Calculated properties

When Mn5Si3O12 (Ia-3d) is calculated with r2SCAN, the binding energy per atom relative to free atoms is 5.65 eV atom⁻¹.
When Pb5Ge3O11 (P3, no. 143) is calculated with revTPSS, the isotropic modulus of rigidity is 19.7 GPa, the isotropic modulus of elasticity E is 49.5 GPa, the Poisson coefficient ν in the isotropic approximation is 0.255, the C11 is 59.3 GPa, the C12 is 23.4 GPa and the C13 is 14.7 GPa. In the lab, it shows a shear modulus of 23.82 GPa (trigonal, single crystal, 298 K, Hill average of single-crystal constants, adiabatic, ultrasonic pulse), a Poisson's ratio of 0.249 (trigonal, single crystal, 298 K, Hill average of single-crystal constants, adiabatic, ultrasonic pulse), a C11 of 68 GPa (298 K, ultrasonic), a C12 of 25.2 GPa (298 K, ultrasonic pulse superposition) and a C13 of 17.9 GPa (298 K, ultrasonic pulse superposition).
We ran rVV10 on rock-salt CrN and found that its ΔE_f is -0.53 eV atom⁻¹. When CrN (Fm-3m) is measured, the formation enthalpy is -123.1 kJ/mol (298 K).
When CsCl-type TlI (Pm-3m, no. 221) is calculated with BEEF-vdW, the cell volume per atom is 41.3 Å³ per atom. Experimentally, TlI (Pm-3m) has a volume of 36.99 Å³/atom (diffraction).
We ran PBE0 on ICl (P2_1/c, no. 14) (remark: it relaxed far from the starting structure) and found that its cell volume per atom is 45.6 Å³ per atom. Measurements on it find a volume of 35.72 Å³/atom (diffraction).
When rhombohedral Bi (R-3m, no. 166) is calculated with vdW-DF-cx, the lattice constant a is 4.541 Å and the unit-cell parameter c is 11.607 Å. In the lab, it shows a = 4.533, c = 11.797 Å (A7).
When Nb2CAs MAX phase is calculated with optB88-vdW, the ΔE_f is -0.69 eV atom⁻¹.
We ran revPBE on YNiSi3 (Cmmm, no. 65) and found that its ΔE_f is -0.67 eV atom⁻¹.
We ran HSE06 on Hf3Si2 (P4/mbm, no. 127) and found that its cell volume per atom is 17.9 Å³ per atom.
We ran HSE06, corrected for spin-orbit coupling on AsSeI (P21/c) (remark: it relaxed far from the starting structure) and found that its calculated bandgap is 2.49 eV.
We ran AM05 on rock-salt EuTe (remark: the same as without the splitting, since it is a metal in AM05) and found that its maximum Gamma-point phonon wavenumber with the LO-TO correction is 120 cm-1. Measurements on EuTe (phase not stated) find a zone-centre LO phonon of 145 cm⁻¹ (1.8 K, resonant Raman scattering).
We ran PBE0 on 1T-ZrSe2 (P-3m1) (on the r2SCAN+rVV10 structure) and found that its calculated bandgap is 1.60 eV. Measurements on ZrSe2 (P-3m1) find a band gap of 1.2 eV.
We ran BLYP on SmAlO3 perovskite and found that its cell volume per atom is 11.1 Å³ per atom. When SmAlO3 (Pnma) is measured, the volume is 10.46 Å³/atom (diffraction).
We ran B3LYP on Li2ZnGe (F-43m, no. 216) and found that its calculated bandgap is 0.84 eV.
When Ba2V2Te2O11 (P2_1/m, no. 11) is calculated with RPBE, the cell volume per atom is 18.4 Å³ per atom. Measurements on it find a volume of 16.18 Å³/atom (293 K, diffraction).
When rhombohedral Sm is calculated with r2SCAN, the lattice constant a is 3.681 Å and the unit-cell parameter c is 26.466 Å. As measured, Sm (R-3m) has a = 3.629, c = 26.207 Å (α, 298 K).
We ran LDA on Bi2Mo2O9 (P21/c) (remark: of the electrons alone, at long wavelengths) and found that its optical refractive index is 2.39 and its double refraction is 0.0706.
We ran r2SCAN on fluorite-type LaH2 (Fm-3m, no. 225) and found that its ΔE_f is -0.74 eV atom⁻¹. Measurements on it find a formation enthalpy of -48.3 kcal/mol, or -0.698 eV/atom (298 K).
We ran r2SCAN+D4 on HgSO4 (Pmn2_1, no. 31) and found that its cell volume per atom is 12.7 Å³ per atom. Experiment gives it a volume of 12.65 Å³/atom (diffraction).
We ran LDA on Cs2W3O9(TeO3) (P6_3, no. 173) and found that its lattice constant a is 7.282 Å and its unit-cell parameter c is 11.936 Å. Experimentally, it has a = 7.328, c = 12.408 Å (296 K, diffraction).
We ran HLE17 on SbSBr (Pnma, no. 62) (structure relaxed with r2SCAN+rVV10) and found that its calculated direct band gap is 2.30 eV. When it is measured, the band gap is 2.22 eV.
We ran r2SCAN on tetragonal KCuF3 (I4/mcm, no. 140) and found that its ΔE_f is -2.39 eV atom⁻¹.
We ran optB88-vdW on PbBrF (P4/nmm, no. 129) and found that its isotropic modulus of rigidity is 17.6 GPa, its isotropic modulus of elasticity E is 46.7 GPa, its Poisson coefficient ν in the isotropic approximation is 0.326, its C11 is 76.5 GPa, its C12 is 40.7 GPa and its C13 is 37.1 GPa.
We ran optB88-vdW on CdI2-type VCl2 and found that its lattice constant a is 3.520 Å and its unit-cell parameter c is 5.834 Å. Measurements on it find a = 3.601, c = 5.835 Å (CdI2 type).
When CeNiC2 (Amm2, no. 38) is calculated with HSEsol, the spin moment per Ce atom is 0.99 μB. Experiment gives it an ordered moment of 0.25 μB (orthorhombic CeNiC2 type, for Ce, neutron diffraction).
When B1 LuN is calculated with vdW-DF3-opt2, the cell volume per atom is 13.2 Å³ per atom. In the lab, it shows a volume of 13.53 Å³/atom (diffraction).
When wulfenite (PbMoO4) (I4_1/a, no. 88) is calculated with revPBE, the bulk elastic modulus is 56 GPa. In the lab, it shows a bulk modulus of 72.4 GPa (wulfenite, single crystal, 298 K, adiabatic).
When Ba2B6O9(OH)4 (P21) is calculated with r2SCAN0, the ΔE_f is -2.49 eV atom⁻¹.
When Ga4SnSe7 (Pc, no. 7) is calculated with LAK, the calculated bandgap is 2.25 eV. When Ga4SnSe7 (Pc) is measured, the band gap is 2.55 eV.
When Ni2TaAl (Fm-3m) is calculated with PBE, the ΔE_f is -0.46 eV atom⁻¹.
We ran PBE0 on haydeeite (Cu3Mg(OH)6Cl2) and found that its ΔE_f is -1.19 eV atom⁻¹.
We ran LDA on dolomite CaMg(CO3)2 (R-3) and found that its C33 is 121 GPa, its C44 is 45.7 GPa and its C66 is 72.6 GPa. In the lab, it shows a C33 of 115 GPa (Brillouin scattering) and a C44 of 39.8 GPa (dolomite, 298 K).